{"compound": "Tl3Se2S", "space_group": "Immm", "method": "r²SCAN+rVV10", "average net Bader charge per Tl atom [e]": 0.69, "average net Bader charge per Se atom [e]": -0.62, "average net Bader charge per S atom [e]": -0.81}
{"compound": "Na3LaY2Te6", "space_group": "C2/m", "method": "r²SCAN+rVV10", "elastic stiffness C44 [GPa]": 20.0, "elastic stiffness C55 [GPa]": 20.1, "elastic stiffness C66 [GPa]": 24.8, "elastic stiffness C15 [GPa]": -6.2, "elastic stiffness C25 [GPa]": 6.2, "elastic stiffness C35 [GPa]": 0.0}
{"compound": "KCoCrF6", "space_group": "P-1", "method": "r²SCAN+U", "N_v at 300 K [cm⁻³]": 1.9e+21, "valence-band separation E_v1 − E_v2 within the VBM spin channel [eV]": 0.14, "ΔE to VB top of opposite spin [eV]": 0.01}
{"compound": "RbGe", "space_group": "I41/acd", "method": "r2SCAN", "average net Bader charge per Rb atom [e]": 0.73, "average net Bader charge per Ge atom [e]": -0.73}
{"compound": "Ga2ZrI4Br2", "space_group": "C2/m", "method": "r²SCAN+rVV10", "Ga 4s electron count per atom (filled states)": 1.9, "gallium 4s band centre (filled states only, valence band top at zero) [eV]": -3.31, "Ga 4p electron count per atom (filled states)": 1.0, "Zr 4d electron count per atom (filled states)": 2.6, "I 5p electron count per atom (filled states)": 5.2, "iodine 5p band centre (filled states only, valence band top at zero) [eV]": -1.79}
{"compound": "quaternary Heusler CrFeCoGa", "space_group": "F-43m", "method": "r2SCAN", "magnetic moment per atom [μ_B/atom]": 0.5, "expt.": "saturation moment per atom 0.5175 μB (cubic quaternary Heusler, LiMgPdSn type, 8 K, magnetisation isotherm)"}
{"compound": "TaNbPd2", "space_group": "Pmmm", "method": "r2SCAN", "magnitude of C_Q(Nb) [MHz]": 6.11, "highest nuclear quadrupole resonance frequency of niobium [MHz]": 0.977, "EFG V_zz (Pd) [×10²¹ V/m²]": -3.07, "Pd-site field-gradient asymmetry parameter": 0.02, "magnitude of C_Q(Pd) [MHz]": 48.9, "highest nuclear quadrupole resonance frequency of palladium [MHz]": 14.7}
{"compound": "half-Heusler TiNiSn", "method": "GW (G₀W₀@r²SCAN)", "spectral weight of the quasiparticle peak at the VBM": 0.70, "QP renormalization factor Z_CBM": 0.69}